DFT results

- alpha-germanium telluride (R3m), external pressure of 6 GPa: r2SCAN meta-GGA volume 24.6 Å³/atom [expt.: GeTe (Fm-3m) at ambient pressure: volume = 26.81 Å³/atom (diffraction)]
- SrAuSi₃ (I4mm), +1.5% biaxial strain parallel to (001): r2SCAN meta-GGA volume 19.7 Å³/atom
- PdNiSi (P-62m): PET-OMat-S (machine-learned potential) volume 12.7 Å³/atom
- cadmium diarsenide (I4₁22), +3% biaxial strain parallel to (001): PW91 volume 27.7 Å³/atom
- Mg2Zn3O5 (R3m): MACE-MPA-0 (machine-learned potential) volume 12.3 Å³/atom
- ordered Si₀.₅Ge₂.₅N₄ (Pm): PET-MAD-S 1.6+D3(BJ) (machine-learned potential) volume 11.9 Å³/atom
- triiron silicide (Pm-3m): r2SCAN meta-GGA volume 11.6 Å³/atom [expt.: Fe3Si (Fm-3m): volume = 11.24 Å³/atom (diffraction)]
- Zr₃N (P6₃22): DFT (PBE) volume 18.3 Å³/atom